thiospinel copper cobalt sulfide
functional: PET-OMat-S (machine-learned potential)
volume: 15.2 Å³/atom
expt.: volume 15.14 Å³/atom (diffraction)